Computed values

compound  space group  functional  calculated band gap [eV]  measured
Fe₆CoIr  P4/mmm, no. 123  DFT (r2SCAN)  0.00  -
Li₅PSe₄F₂  Amm2, no. 38  hybrid DFT (HSE06)  2.19  -
AlN (aluminum nitride)  P4₂/mnm, no. 136  hybrid DFT (HSE06)  5.20  AlN (P63mc): band gap 6.28 eV
Ba₂RuAgN  P4/mmm, no. 123  hybrid DFT (HSE06)  0.00  -
Hg(HF)₂(AsF₆)₂  P1̄, no. 2  hybrid DFT (HSE06)  6.02  -
Y₄Ir₂Ga  R3̄m, no. 166  DFT (r2SCAN)  0.00  -
Ti₅Si  R32, no. 155  DFT (r2SCAN)  0.00  -
Li2SrGeS4  I-42m  hybrid DFT (HSE06)  3.24  band gap 3.75 eV (powder, optical absorption edge)
Ba₂LaRhO₆  Fm3̄m, no. 225  DFT (r2SCAN)  0.00  -
C₁₀H₈Cl₂O₄  P1̄, no. 2  r2SCAN+rVV10  3.51  -
As₆O₁₃  P2₁/m, no. 11  hybrid DFT (HSE06)  2.94  -
PuTa₄O₁₂  I4/mmm, no. 139  hybrid DFT (HSE06)  2.86  -
RhCuZnGa  F4̄3m, no. 216  DFT (r2SCAN)  0.00  -
Fe₂Te₃Se  Pm, no. 6  hybrid DFT (HSE06)  0.00  -
SrEu₂SbBr₃  P4/mmm, no. 123  hybrid DFT (HSE06)  1.18  -
CsBePuS₃  P2₁/m, no. 11  hybrid DFT (HSE06)  2.30  -
SrF₃  P2₁/m, no. 11  hybrid DFT (HSE06)  3.96  -
BaCdSbH  P4/nmm, no. 129  hybrid DFT (HSE06)  0.37  -
KCoCl₃  P6₃/mmc, no. 194  hybrid DFT (HSE06)  4.30  -
BiTeAt  P3m1, no. 156  hybrid DFT (HSE06)  1.46  -
NiTiF₆  Fm3̄m, no. 225  hybrid DFT (HSE06)  5.19  -
TlHg2UCl6  Fm-3m  hybrid DFT (HSE06)  1.85  -
C₆H₁₄S₂Te  P1̄, no. 2  hybrid DFT (HSE06)  3.68  -
SrHf₄S₈  C2/m, no. 12  r2SCAN+rVV10  0.00  -